## Fe₃Ni₂ (Fmmm), under biaxial strain of -0.5% in the (001) plane
EAM (force field) results
cell volume per atom: 11 Å³/atom

## KLaRu₂O₆ (Amm2)
DFT (PBEsol) results
cell volume per atom: 12 Å³/atom

## HgZn₂S₂Se (P3m1)
Stillinger-Weber (force field) results
cell volume per atom: 22 Å³/atom

## Ba₂TiSnO₆ (Fm3̄m)
DFT (PBEsol) results
cell volume per atom: 13 Å³/atom

## In₅AlP₆ (Pm)
SevenNet-0 (machine-learned potential) results
cell volume per atom: 25 Å³/atom

## Tl₂SnTe₃ (C2/m), under biaxial strain of +2.4% in the (001) plane
DFT-LDA results
cell volume per atom: 34 Å³/atom

## MgSnO₂ (Imma), chemically ordered, Imma
r2SCAN+D3(BJ)-ATM results
cell volume per atom: 16 Å³/atom

## Ba₂HfRuO₆ (Fm3̄m)
r2SCAN meta-GGA results
cell volume per atom: 14 Å³/atom

## Fe₇Ru (P6̄m2), at p = 8 GPa
rev-vdW-DF2 results
remark: doubtful
cell volume per atom: 10 Å³/atom

## SiO₂ (silicon(IV) oxide) (I4₁/amd)
r2SCAN meta-GGA results
cell volume per atom: 9 Å³/atom
experimental value: SiO2 (P3221): volume 13.03 Å³/atom (diffraction)

## Sr₂CoTeO₆ (I4/m)
DFT (PBE) results
cell volume per atom: 13 Å³/atom

## CoPt₂RuSi₄ (Pm), at p = 1.5 GPa
DFT (PBEsol) results
cell volume per atom: 14 Å³/atom

## Na2CoGeO4 (Pmn21), no spin
WC results
cell volume per atom: 13 Å³/atom
experimental value: Na2CoGeO4 (Pc): volume 13.38 Å³/atom (diffraction)

## Na3As-type trilithium phosphide, under biaxial strain of -0.5% in the (112̄0) plane
DFT (PBE) results
cell volume per atom: 15 Å³/atom
experimental value: unstrained Li3P (P63/mmc): volume 14.63 Å³/atom (167 K, diffraction)

## Cd₄Mn₇CoO₁₆ (P4̄m2)
PBE+U results
cell volume per atom: 12 Å³/atom

## MgCuPCl (Pmm2)
DFT (PBEsol) results
cell volume per atom: 21 Å³/atom

## Pd2TeSe3 (P21), -0.75% biaxial strain in the (010) plane
DFT (PBEsol) results
cell volume per atom: 20 Å³/atom

## NbSbO5 (Cc)
MACE-MPA-0 (machine-learned potential) results
cell volume per atom: 12 Å³/atom

## MnFe2 (Fmmm)
PET-OMat-S (machine-learned potential) results
cell volume per atom: 11 Å³/atom

## Hf2W2AlC3 (P-3m1), -3% biaxial strain in the (0001) plane
DFT (PBE) results
cell volume per atom: 13 Å³/atom

## Ba₃HfZr₂O₉ (Cmmm)
DFT (PBE) results
cell volume per atom: 15 Å³/atom

## ordered Ta₀.₅Nb₀.₅C (P4/mmm)
DFT (PBEsol) results
cell volume per atom: 11 Å³/atom

## CdHgS2 (P3m1), +1% uniaxial strain along [0001]
DFT (PBE) results
cell volume per atom: 27 Å³/atom

## TiNbCo₃Al₃ (P4̄m2)
DFT (PBEsol) results
cell volume per atom: 13 Å³/atom

## 33R-carborundum, -3% uniaxial strain parallel to [11̄00]
PET-OMat-S (machine-learned potential) results
cell volume per atom: 10 Å³/atom
experimental value: unstrained SiC (P3m1): volume 10.34 Å³/atom (diffraction)

## Pt2Si (P63/mmc), at 3 GPa
DFT (PBE) results
cell volume per atom: 15 Å³/atom
experimental value: Pt2Si (I4/mmm) at ambient pressure: volume 15.49 Å³/atom (diffraction)

## PbCd₂SSe₂ (P3̄m1)
AM05 results
cell volume per atom: 23 Å³/atom

## IrGe (Pnma), -1% biaxial strain in the (001) plane
PET-OMat-S (machine-learned potential) results
cell volume per atom: 16 Å³/atom
experimental value: unstrained IrGe (Pnma): volume 15.37 Å³/atom (diffraction)

## ordered In₀.₅Ga₀.₅P (Amm2)
DFT (PBE) results
cell volume per atom: 24 Å³/atom

## Ni₂CuSn (F4̄3m), at p = 6 GPa
DFT-LDA results
cell volume per atom: 12 Å³/atom
experimental value: Ni2CuSn (Fm-3m) at ambient pressure: volume 13.05 Å³/atom (diffraction)

## PtCu (Pm3̄m)
MEAM (force field) results
cell volume per atom: 13 Å³/atom

## HfTiN2 (P-6m2)
DFT (PBE) results
cell volume per atom: 11 Å³/atom